Fe-Co-Ni compound Fe2CoNi (P2/m, monoclinic) by r2SCAN meta-GGA → maximum atomic magnetic moment μ_max 3.11 μ_B, μ_0M_s 2.21 T, abs((N_↑ − N_↓)/(N_↑ + N_↓)) at EF 35 %, FM stabilisation energy against the most favourable competing order 50 meV per magnetic atom
NiMn2GeO6 (R3, rhombohedral) by r2SCAN+U → maximum atomic magnetic moment μ_max 4.08 μ_B, μ_0M_s 0.70 T, FM stabilisation energy against the most favourable competing order -18 meV per magnetic atom
VO (vanadium oxide) (P6_3/mmc, hexagonal) by r2SCANh → maximum atomic magnetic moment μ_max 2.09 μ_B, μ_0M_s 0.00 T
Nb3V3O8 (niobium vanadium oxide) (P-1, triclinic) by r2SCAN+U → maximum atomic magnetic moment μ_max 2.19 μ_B, μ_0M_s 0.00 T, FM stabilisation energy against the most favourable competing order -52 meV per magnetic atom
Pb2BiCu3O7 (lead bismuth copper oxide) (Pmmm, orthorhombic) by r2SCAN meta-GGA → maximum atomic magnetic moment μ_max 0.40 μ_B, μ_0M_s 0.00 T, abs((N_↑ − N_↓)/(N_↑ + N_↓)) at EF 0.00 %, FM stabilisation energy against the most favourable competing order -24 meV per magnetic atom
La2NiO4 (Immm) by r2SCAN+U → maximum atomic magnetic moment μ_max 1.60 μ_B, μ_0M_s 0.00 T, FM stabilisation energy against the most favourable competing order -122 meV per magnetic atom [experiment: La2NiO4 (phase not stated): ordered moment = 1.68 μB (for Ni, neutron diffraction)]
Zn2MnS3 (zinc manganese sulfide) (Imm2, orthorhombic) by r2SCAN meta-GGA → maximum atomic magnetic moment μ_max 4.16 μ_B, μ_0M_s 0.00 T, FM stabilisation energy against the most favourable competing order -63 meV per magnetic atom
HgNiMn2O6 (mercury nickel manganese oxide) (Cmcm, orthorhombic) by r2SCAN+U → maximum atomic magnetic moment μ_max 2.65 μ_B, μ_0M_s 0.00 T, FM stabilisation energy against the most favourable competing order -20 meV per magnetic atom
K2BiNi3O8 (potassium bismuth nickel oxide) (P2_1/c, monoclinic) by r2SCAN+U (remark: the magnetic order is undecided) → maximum atomic magnetic moment μ_max 1.02 μ_B, μ_0M_s 0.18 T, FM stabilisation energy against the most favourable competing order 0.0 meV per magnetic atom
NbV2O7 (Pa-3) by r2SCAN meta-GGA (remark: the magnetic order is undecided) → maximum atomic magnetic moment μ_max 0.26 μ_B, μ_0M_s 0.06 T, abs((N_↑ − N_↓)/(N_↑ + N_↓)) at EF 60 %, FM stabilisation energy against the most favourable competing order 4 meV per magnetic atom
Fe3Sb (Pmmn) by r2SCAN meta-GGA (remark: the magnetic order is undecided) → maximum atomic magnetic moment μ_max 2.89 μ_B, μ_0M_s 1.32 T, abs((N_↑ − N_↓)/(N_↑ + N_↓)) at EF 24 %, FM stabilisation energy against the most favourable competing order 2 meV per magnetic atom
Mn-Cu compound MnCu7 (I4/mmm, tetragonal) by r2SCAN meta-GGA → maximum atomic magnetic moment μ_max 3.90 μ_B, μ_0M_s 0.52 T, abs((N_↑ − N_↓)/(N_↑ + N_↓)) at EF 9 %, FM stabilisation energy against the most favourable competing order 38 meV per magnetic atom
FeVO4 (iron vanadium oxide) (Cmcm, orthorhombic) by r2SCAN+U → maximum atomic magnetic moment μ_max 3.99 μ_B, μ_0M_s 0.00 T, FM stabilisation energy against the most favourable competing order -23 meV per magnetic atom [experiment: FeVO4 (P-1): ordered moment = 4.51 μB (for Fe, the largest of three sites, along the ellipse's major axis, at 2 K, by neutron diffraction)]
CaDy3WMn3B16 (Pm) by r2SCAN meta-GGA (remark: 4f moments left out; the magnetic order is undecided) → maximum atomic magnetic moment μ_max 2.22 μ_B, μ_0M_s 0.19 T, abs((N_↑ − N_↓)/(N_↑ + N_↓)) at EF 40 %, FM stabilisation energy against the most favourable competing order -1 meV per magnetic atom
Sr3Eu3Mg2Si4O16 (P2/c, monoclinic) by r2SCAN meta-GGA (remark: the magnetic order is undecided) → maximum atomic magnetic moment μ_max 6.79 μ_B, μ_0M_s 0.69 T, FM stabilisation energy against the most favourable competing order 0.0 meV per magnetic atom
MgNi3O4 (magnesium nickel oxide) (Pm-3m, cubic) by HSEsol → maximum atomic magnetic moment μ_max 1.65 μ_B, μ_0M_s 0.00 T, FM stabilisation energy against the most favourable competing order -135 meV per magnetic atom
La2NiHfO6 (P21/c) by r2SCAN+U → maximum atomic magnetic moment μ_max 1.71 μ_B, μ_0M_s 0.00 T, FM stabilisation energy against the most favourable competing order -3 meV per magnetic atom
SrV4O9 (strontium vanadium oxide) (P4/n, tetragonal) by r2SCAN+U (remark: the magnetic order is undecided) → maximum atomic magnetic moment μ_max 0.70 μ_B, μ_0M_s 0.00 T, FM stabilisation energy against the most favourable competing order -3 meV per magnetic atom
GdAgTi2O6 (Pmc21) by r2SCAN meta-GGA → maximum atomic magnetic moment μ_max 6.87 μ_B, μ_0M_s 0.00 T, FM stabilisation energy against the most favourable competing order -1 meV per magnetic atom
Co-Zn compound CoZn (I4_1/amd, tetragonal) by r2SCAN meta-GGA (remark: the magnetic order is undecided) → maximum atomic magnetic moment μ_max 1.66 μ_B, μ_0M_s 0.75 T, abs((N_↑ − N_↓)/(N_↑ + N_↓)) at EF 61 %, FM stabilisation energy against the most favourable competing order 1.3 meV per magnetic atom
CoFe2S4 (cobalt iron sulfide) (Imma, orthorhombic) by r2SCAN meta-GGA → maximum atomic magnetic moment μ_max 3.43 μ_B, μ_0M_s 0.04 T, abs((N_↑ − N_↓)/(N_↑ + N_↓)) at EF 6 %, FM stabilisation energy against the most favourable competing order -156 meV per magnetic atom
Mn4Si7 (manganese silicide) (P-4c2, tetragonal) by r2SCAN meta-GGA → maximum atomic magnetic moment μ_max 0.67 μ_B, μ_0M_s 0.00 T
Ra2CuO3 (radium copper oxide) (Immm, orthorhombic) by r2SCAN+U → maximum atomic magnetic moment μ_max 0.48 μ_B, μ_0M_s 0.00 T, FM stabilisation energy against the most favourable competing order -118 meV per magnetic atom
CuPt3O4 (copper platinum oxide) (Cmmm, orthorhombic) by r2SCAN+U (remark: the magnetic order is undecided) → maximum atomic magnetic moment μ_max 0.41 μ_B, μ_0M_s 0.06 T, abs((N_↑ − N_↓)/(N_↑ + N_↓)) at EF 71 %, FM stabilisation energy against the most favourable competing order 3 meV per magnetic atom